First-principles data

formula & symmetry & case & lab value & method & remark & result \\
\hline
CaCu5-type LaCo5 & - & -0.75% biaxial strain in the (0001) plane & unstrained LaCo5 (P6/mmm): ordered moment = 1.76 μB (for Co, 293 K, time-of-flight neutron powder diffraction) & PBE & - & density of states N(E) averaged over approximately E_F ± 0.2 eV 1.647 states/eV per atom; spin polarization near the Fermi level -80.93 %; highest spin magnetic moment among all atomic sites 1.483 μB; strain energy per atom 0.778 meV atom⁻¹; average in-plane stress (tensile positive) -1.220 GPa \\
Ge2Ga2Te5 & P-3m1 & +2.4% biaxial strain in the (0001) plane, other dimensions held & - & BLYP & doubtful: the k-mesh, or the interpolation on it, may be too coarse & density of states N(E) averaged over approximately E_F ± 0.2 eV 0.348 states/eV per atom \\
BiVS4 & P2/m & +2% biaxial strain in the (100) plane & - & LDA & - & density of states N(E) averaged over approximately E_F ± 0.2 eV 0.383 states/eV per atom \\
CuSbF2I2 & P4mm & - & - & PBE+D3(BJ) & - & density of states N(E) averaged over approximately E_F ± 0.2 eV 0.097 states/eV per atom \\
CoAl intermetallic & P3m1 & - & - & revTPSS & - & density of states N(E) averaged over approximately E_F ± 0.2 eV 0.879 states/eV per atom; avg. Fermi velocity v_F 2.443 10⁵ m/s; spin polarization near the Fermi level -48.48 %; highest spin magnetic moment among all atomic sites 1.347 μB \\
tantalum niobium carbide (TaNbC2) & P4/mmm & +1.5% uniaxial strain along [110], other dimensions held & - & WC+SOC & - & density of states N(E) averaged over approximately E_F ± 0.2 eV 0.347 states/eV per atom; avg. Fermi velocity v_F 8.300 10⁵ m/s \\
CoCu3Al5 intermetallic & P2/m & at 2 GPa & - & PBEsol & - & density of states N(E) averaged over approximately E_F ± 0.2 eV 0.437 states/eV per atom; spin polarization near the Fermi level -10.66 % \\
TaMo7 intermetallic & C2/m & at 8 GPa & - & rev-vdW-DF2 & - & density of states N(E) averaged over approximately E_F ± 0.2 eV 0.558 states/eV per atom \\